Calculated properties

r²SCAN predicts that tetragonal NbGeAs in P4/nmm, tetragonal has a G of 92 GPa and a modulus of elasticity of 229 GPa.

HSE gives orthorhombic GdBiFe2O6 in Pmc2_1, orthorhombic a calculated smallest valence-to-conduction band separation at the same k-point of 3.45 eV and a calculated band gap including spin-orbit coupling of 3.38 eV. Experimentally, GdBiFe2O6 (alloy, Pnma) has a band gap of 1.8 eV (UV-vis absorption).